| compound | space group | case | theory | remark | result | measured |
|---|---|---|---|---|---|---|
| CsZn₄P₂As | P4/mmm | - | B3LYP | - | calculated E<sub>gap</sub> 1.2 eV | - |
| Ta3GaB3 | Imm2 | - | GAM | doubtful: it relaxed to a cell whose proportions differ from the given one's by over 8% | electronic DOS in a window of about ±0.4 eV centered on the Fermi energy 0.354 states/eV per atom; ΔH<sub>mix</sub> relative to Ta<sub>3</sub>B<sub>4</sub> (Immm) and Ta<sub>3</sub>Ga<sub>4</sub> (Immm) 271.1 meV atom⁻¹ | - |
| RbNa2H3 | Immm | - | AFQMC | - | E<sub>coh</sub> per atom 1.962 eV per atom | - |
| trigonal Co-Ni-Cu-Sn compound CoNiCuSn<sub>2</sub> | P3m1, No. 156 | biaxially strained by +1% in the (11-20) plane | HISS | - | electronic DOS in a window of about ±0.2 eV centered on the Fermi energy 0.350 states/eV per atom; total energy per atom referenced to zero strain 2.308 meV atom⁻¹; ⟨σ<sub>∥</sub>⟩ (tension positive) 2.324 GPa | - |
| orthorhombic yttrium scandium boride YScB<sub>4</sub> | Pmmm, No. 47 | 1/1 SL | r2SCAN+D3(BJ)-ATM | - | electronic DOS in a window of about ±0.4 eV centered on the Fermi energy 0.291 states/eV per atom; direction-averaged Drude plasma frequency 4.877 eV; ρ × λ (directional average) 12.51 10⁻¹⁶ Ω m² | - |
| trigonal rubidium palladium fluoride Rb<sub>2</sub>PdF<sub>6</sub> | P-3m1, No. 164 | - | r2SCAN+D3(BJ) | - | lowest q = 0 optical phonon frequency ν<sub>opt</sub> (minus sign if imaginary) 79.45 cm-1; average ε<sub>∞</sub> 2.487; direction-averaged n(0) 1.577; optical birefringence (extraordinary minus ordinary) -0.041 | - |
| GeH3Cl | Cmc21 | at 4.5 GPa | rVV10 | without LO-TO splitting | ω<sub>max</sub>(Γ) 2209 cm-1 | - |
| Rb2Te5 | C2/m | - | DFT-r2SCAN | - | V/N 40 Å³/atom | - |
| Na2Au2Ba2TeSe3 | P1 | - | DFT-PBEsol | - | average ε<sub>∞</sub> 6.090; direction-averaged n(0) 2.468 | - |
| rhombohedral KHBr<sub>2</sub> | R-3m, No. 166 | ε_[1-100] = -3.6%, uniaxial | DFT-HSE06 | - | calculated min. direct gap 5.596 eV; total energy per atom referenced to zero strain 0.771 meV atom⁻¹; uniaxial stress (+ tensile, − compressive) -0.141 GPa | - |
| orthorhombic chromium monoboride | Cmcm, No. 63 | - | PET-OMat-S (machine-learned potential) | - | lowest q = 0 optical phonon frequency ν<sub>opt</sub> (minus sign if imaginary) 279.3 cm-1 | - |
| Pt2Mo-type MoNi2 | Immm | -1.5% biaxial strain in the (001) plane | DFT-HSE06 | - | electronic DOS in a window of about ±0.2 eV centered on the Fermi energy 0.441 states/eV per atom; average band velocity magnitude at E<sub>F</sub> 5.911 10⁵ m/s; total energy per atom referenced to zero strain 8.297 meV atom⁻¹; ⟨σ<sub>∥</sub>⟩ (tension positive) -7.806 GPa | - |
| monoclinic In<sub>2</sub>Ga<sub>2</sub>AlAs<sub>2</sub>Sb<sub>3</sub> | Cm, No. 8 | - | DFT-HSE06 | - | calculated E<sub>gap</sub> 0.7 eV | - |
| tetragonal Ba-Al-Sn compound Ba<sub>2</sub>Al<sub>7</sub>Sn | P-4m2, No. 115 | keeping the Ba<sub>2</sub>Al<sub>7</sub>Ge lattice | DFT-PBEsol | - | electrical resistivity at 300 K 18 micro-ohm cm | - |
| CuAl | Pnma | on the lattice of AuAl | r2SCAN-L | - | calculated E<sub>gap</sub> 0.0 eV | unstrained CuAl (C2/m): band gap 0 eV (metallic, no gap) |
| tetragonal Pt-Mn compound PtMn | P4/mmm, No. 123 | uniaxial [001] strain of +1.6%, laterally clamped | DFT-HSE06 | - | calculated E<sub>gap</sub> 0.0 eV | unstrained PtMn (P4/mmm): band gap 0 eV (metallic, no gap) |